Task: estimate the RPBE result for hexagonal CsRbMg₂Br₃I₃ [P-6m2] (remark: doubtful: the cell and its end members may not have kept one structure).
Answer: E_mix (ref. Cs₂Mg₂Br₃I₃ and Rb₂Mg₂Br₃I₃, both P-6m2) 0.914 meV per atom

Q: What does r2SCAN meta-GGA give for a neutral Zn vacancy (site 1 of 2) in CdZnTe2 [P1] (32-atom cell)?
A: The calculated widest DOS gap near the Fermi level E_F is 1.458 eV and the calculated HOMO-LUMO energy gap ΔE_HL is 0.000 eV.

Q: What does DFT (PBE) give for the (001) surface of galena (PbS) [Fm-3m] (8.9 Å film)?
A: The ionisation energy is 4.32 eV.
As measured, PbS (Fm-3m) has an ionisation energy of 5 eV (photoemission threshold).

Task: estimate the r2SCAN meta-GGA result for V(Pb)⁰ (site 2 of 2) in rhombohedral magnesium lead selenide (MgPb₃Se₄) [R-3m] (supercell size: 32 atoms, reference: pure elements).
Answer: formation energy 2.34 eV

Task: estimate the AM05 result for R8 germanium.
Answer: mean density of states in a window of roughly ±0.2 eV centred on E_F 0.132 states/eV per atom

Task: estimate the DFT-LDA result for monoclinic ordered Al₀.₇₅Ga₀.₂₅N [Pm].
Answer: V/N 10.4 Å3/atom

Task: estimate the r2SCAN meta-GGA result for tetragonal Cu₃SbSe₄(1 0 0) surface [I-42m] (8.4-Å-thick slab).
Answer: electron work function 5.14 eV

Task: estimate the DFT-LDA result for CoCuAl2 [Cmmm].
Answer: shear modulus (VRH average) 77.74 GPa, Young's modulus (Voigt–Reuss–Hill average) 197.9 GPa, Poisson's ratio (Voigt–Reuss–Hill average) 0.273, speed of sound (longitudinal, polycrystalline) 6.809 km s⁻¹, aggregate shear-wave velocity V_S 3.806 km s⁻¹ and Debye temperature Θ_D from the average sound velocity 527.8 K

Task: estimate the DFT-LDA result for V(Sr)⁰ in trigonal strontium calcium fluoride (Sr₂CaF₆) [P-3m1] (supercell size: 36 atoms, reference: pure elements).
Answer: formation energy 14.69 eV

Task: estimate the r2SCAN meta-GGA result for monoclinic nickel monoaluminide(1 0 0) surface [C2/m] (10.7-Å-thick slab).
Answer: electron work function 4.54 eV
Experimentally, NiAl (CsCl structure (B2), Pm-3m) has a work function of 4.81 eV ((110) face, photoemission low-energy cutoff).

Task: estimate the HSE06+D3(BJ) result for Ge(Al) in trigonal aluminum antimonide [P3m1] (1 out of 18).
Answer: highest spin moment of any atom 0.116 μ_B

Task: estimate the DFT (PBE) result for In(Pb) (site 2 of 4) in orthorhombic Pb₃S₂Se [Cmmm] (8.33% In substitution).
Answer: calculated HOMO-LUMO energy gap ΔE_HL 0.000 eV

Q: What does DFT (PBEsol) give for the (110) surface of Ga2NAs [C2/m] (10.2 Å film)?
A: The electron work function is 4.42 eV.

Task: estimate the revPBE+D3(BJ) result for trigonal lutetium fluoride [P-3c1].
Answer: calculated widest DOS gap near the Fermi level E_F 7.830 eV and calculated HOMO-LUMO energy gap ΔE_HL 7.830 eV

Task: estimate the SevenNet-0 (machine-learned potential) result for orthorhombic PbSiGe₆ [Amm2].
Answer: bulk modulus B_0 47 GPa

Q: What does DFT (PBE) give for the (11-20) surface of rhombohedral NiFe intermetallic [R-3m] (6.3-Å-thick slab)?
A: The nearest-neighbor distance averaged over all atoms is 2.435 angstrom, the slab thickness between the outermost nuclei is 4.951 angstrom and the shortest interatomic distance is 2.387 angstrom.

Q: What does DFT (PBEsol) give for cubic ordered In₀.₅Ga₀.₅(1 1 0) surface [Pm-3m] (10.0-Å-thick slab)?
A: The mean density of states in a window of roughly ±0.2 eV centred on E_F is 0.456 states/eV per atom.

Q: What does PW91 give for the (1 1 0) surface of cubic cesium platinum hydride (Cs₂PtH₆) [Fm-3m] (12.5-Å-thick slab) (remark: doubtful: it includes the strain energy of another functional's geometry)?
A: The surface energy γ is 0.15 J/m2.

Q: What does vdW-DF give for Cuᵢ⁰ in trigonal TiSnS₂Se₂ [P3m1] (calculated in a cell of 24 atoms) (remark: doubtful: the moment doesn't fit the electron count, so bands are partly filled on this k-mesh)?
A: The calculated widest DOS gap near the Fermi level E_F is 0.210 eV and the calculated HOMO-LUMO energy gap ΔE_HL is 0.000 eV.

Task: estimate the DFT (PBEsol) result for rutile chromium dioxide(1 0 0) surface (8.8-Å-thick slab).
Answer: nearest-neighbor distance averaged over all atoms 1.826 angstrom, slab thickness between the outermost nuclei 8.420 angstrom and shortest interatomic distance 1.764 angstrom

Task: estimate the DFT (PBEsol) result for tetragonal scheelite BVO(0 0 1) surface (8.7-Å-thick slab).
Answer: surface energy γ 0.49 J/m2

Q: What does DFT (PBE) give for Mn(Ag) in silver (1 out of 27)?
A: The spin polarisation of the electronic states near the Fermi level is -6.89 %, the total magnetization of the cell is 4.671 μ_B and the highest spin moment of any atom is 4.137 μ_B.

Q: What does DFT (PBEsol) give for Ge(Si) in orthorhombic Na₂CdSiO₄ [C222₁] (1 out of 4)?
A: The substitutional energy is 3.39 eV.

Task: estimate the DFT (PBE) result for tetragonal rutile vanadium dioxide(1 0 0) surface (9.1-Å-thick slab).
Answer: electron work function 5.58 eV
As measured, VO2 (P21/c) has a work function of 4.81 eV.